trigonal Ga2AlPSb2 [P3m1], +0.75% biaxial strain in the (0001) plane
functional: GGA-PBEsol
V/N: 26.2 Å^3/atom

rock-salt HfC [Fm-3m]
functional: GGA-PBE
V/N: 12.6 Å^3/atom

cubic HgMnAl4Se8 [F-43m]
functional: GGA-PBE
remark: not the ground state
V/N: 23.2 Å^3/atom

hexagonal CoSi [P63/mmc], started as NiAs type
functional: DFT-LDA
V/N: 11.8 Å^3/atom

4H-Si [P63/mmc]
functional: DFT-LDA
V/N: 19.7 Å^3/atom
observed: Si (Fd-3m): volume 20.02 Å³/atom (298 K, diffraction)

tetragonal HfZrGe2O8 [I-4m2], -3% biaxial strain in the (001) plane
functional: GGA-PBEsol
V/N: 11.2 Å^3/atom

cubic ordered Sc0.25In0.75N [Pm-3m]
functional: DFT-LDA
V/N: 12.1 Å^3/atom

monoclinic Al3B5N4P4 [Cm]
functional: PBE+D3(BJ)
V/N: 11.7 Å^3/atom

monoclinic ordered Hf0.8Ti0.2O2 [C2/m]
functional: GGA-PBE
V/N: 10.5 Å^3/atom

cubic CeZr3 [Pm-3m]
functional: MACE-MPA-0 (machine-learned potential)
V/N: 24.4 Å^3/atom

monoclinic Mg2CdO3 [C2/m]
functional: GGA-PBEsol
V/N: 10.7 Å^3/atom

monoclinic Sc2InN3 [C2/m], +1.6% biaxial strain in the (001) plane
functional: PET-MAD-S 1.6 (machine-learned potential)
V/N: 12.0 Å^3/atom

orthorhombic ZrTi2TaVN5 [Imm2], -1.5% uniaxial strain along [001]
functional: GGA-PBE
V/N: 10.2 Å^3/atom

trigonal Al3B5N8 [P3m1]
functional: r2SCAN+D3(BJ)
V/N: 10.1 Å^3/atom

trigonal ordered Sc0.5In0.5N [P3m1], +1.2% biaxial strain in the (0001) plane
functional: DFT-LDA
V/N: 14.3 Å^3/atom

D022 VAl3 [I4/mmm]
functional: GGA-PBEsol
V/N: 14.4 Å^3/atom

cubic Au3Ge [Fm-3m], at 5 GPa
functional: r²SCAN
V/N: 17.2 Å^3/atom

hexagonal Y2InGaS6 [P-6m2], at 4.5 GPa
functional: DFT-LDA
V/N: 21.6 Å^3/atom

orthorhombic NbZr2O6 [Immm], -1.6% biaxial strain in the (001) plane
functional: GGA-PBE
V/N: 10.7 Å^3/atom

tetragonal ordered W0.5Mo0.5O3 [P4mm]
functional: PET-MAD-S 1.6 (machine-learned potential)
V/N: 14.1 Å^3/atom

TiO2-II, +3% biaxial strain in the (010) plane
functional: GFN1-xTB (tight binding)
V/N: 9.5 Å^3/atom
observed: unstrained TiO2 (P42/mnm): volume 10.41 Å³/atom (diffraction)

CuPt-ordered GaP0.5As0.5
functional: DFT-LDA
V/N: 20.7 Å^3/atom

TiRuIr2O8 [Pmmm], +1% biaxial strain in the (001) plane
functional: GGA-PBE
V/N: 11.0 Å^3/atom

Ag
functional: r²SCAN
V/N: 17.3 Å^3/atom
observed: volume 17.05 Å³/atom (293 K, diffraction)